Computed values

## WPt<sub>3</sub> (No. 194)
DFT-r2SCAN results
density of states within about 0.4 eV of the Fermi level: 0.572 states/eV per atom

## Ge<sub>13</sub>Si<sub>3</sub> (No. 160), Al substituting for Ge (Al<sub>Ge</sub>) (site 9 of 13), substituted fraction x = 1/39
PET-OMAD-S (machine-learned potential) results
substitution energy: 0.2 eV

## PdSnS (No. 198), neutral Sn vacancy (V<sub>Sn</sub>), pure-element reservoirs, 24-atom supercell
DFT-HSE06 results
remark: doubtful: it includes the strain energy of another functional's geometry
formation energy: 3.2 eV

## HfNi7As2 (I4/mmm), (100) surface, 7.4 Å film
r²SCAN+SOC results
remark: doubtful: it includes the strain energy of another functional's geometry
surface energy: 1.7 J/m2

## Cd<sub>3</sub>ZnS<sub>2</sub>Te<sub>2</sub> (No. 156), neutral Cd-on-Te antisite defect (Cd<sub>Te</sub>) (next to 4 Cd), pure-element reservoirs, 32-atom supercell
DFT-r2SCAN results
formation energy: 2.9 eV

## La2CrAl3 (P63/mmc), W substituting for Cr, 1 in 6
r²SCAN+rVV10 results
substitution energy: 0.7 eV

## Cu<sub>2</sub>I<sub>3</sub>(010) surface (No. 9), 18.4 Å thick layer
DFT-r2SCAN results
surface energy: 0.2 J/m2

## LaPtAlO<sub>6</sub> (No. 149)
MS2 results
density of states within about 0.4 eV of the Fermi level: 0.651 states/eV per atom

## Ir2Rh9Pt (P4/mmm)
DFT-r2SCAN results
lattice constant a: 3.817 Å
lattice constant c: 11.47 Å

## EuTiO<sub>3</sub>Cl(110) surface (No. 12), 10.7 Å thick layer
DFT-PBEsol results
work function: 6.2 eV

## Cs<sub>2</sub>NaFeCl<sub>6</sub> (No. 139), Br substituting for Cl (Br<sub>Cl</sub>), substituted fraction x = 1/18
DFT-HSE06 results
theoretical widest gap near the Fermi level: 2.765 eV
theoretical gap between filled and empty levels: 2.765 eV
net spin moment of the cell: 15 μB
largest spin moment on one atom: 4.196 μB
experiment: Cs2NaFeCl6 (Fm-3m): optical gap 2.48 eV (at 90 K, by optical absorption, on a single crystal)

## Ir8Co (I4/mmm), (100) surface, 4.0 Å film
HISS results
remark: doubtful
work function: 4.4 eV

## Hf<sub>2</sub>Au<sub>2</sub>In(100) surface (No. 136), 11.2 Å thick layer
DFT-HSE06 results
density of states within about 0.2 eV of the Fermi level: 0.489 states/eV per atom

## Ca<sub>8</sub>Zn<sub>3</sub>CdSi<sub>4</sub> (No. 221)
DFT-r2SCAN results
formation energy: -0.4 eV/atom

## LaRu2In2B (P4/mmm), P substituting for B, 1 in 4
DFT-HSE06 results
density of states within about 0.4 eV of the Fermi level: 0.332 states/eV per atom

## Ca5Pb3 (P63/mcm), Ga substituting for Pb, 1 in 12
DFT-HSE06 results
substitution energy: 0.5 eV

## YScAu2Ga2 (P-3m1), (11-20) surface, 8.8 Å film
DFT-r2SCAN results
density of states within about 0.2 eV of the Fermi level: 0.492 states/eV per atom

## BeAg₂SiSe₄ (I-4), Br_Se defect, 1 out of 16
DFT-r2SCAN results
net spin moment of the cell: 1 μB
largest spin moment on one atom: 0.300 μB

## Li<sub>2</sub>ZnSi (No. 216), Mg substituting for Li (Mg<sub>Li</sub>) (next to 4 Li and 4 Si), substituted fraction x = 1/16
DFT-r2SCAN results
lattice constant a: 6.051 Å
mean distance from the doped site to its 8 nearest neighbours: 2.678 Å
change in volume per atom: 2.590 %

## BiNbO<sub>4</sub> (No. 88), neutral O vacancy (V<sub>O</sub>), pure-element reservoirs, 24-atom supercell
DFT-r2SCAN results
formation energy: 5.1 eV

## HfTiGe(10-10) surface (No. 189), 6.1 Å thick layer
DFT-PBEsol results
density of states within about 0.2 eV of the Fermi level: 1.508 states/eV per atom

## Hf<sub>3</sub>TiS<sub>2</sub>Se<sub>6</sub> (No. 5), isolated sheet, 2-layer
DFT (LDA) results
electron affinity: 5.6 eV

## Cs<sub>3</sub>Bi<sub>2</sub>Cl<sub>9</sub>(10-11) surface (No. 150), 10.8 Å thick layer
DFT (LDA) results
ionization potential: 6.6 eV

## V<sub>3</sub>Ru<sub>2</sub>(110) surface (No. 123), 6.3 Å thick layer
DFT-r2SCAN results
work function: 4.7 eV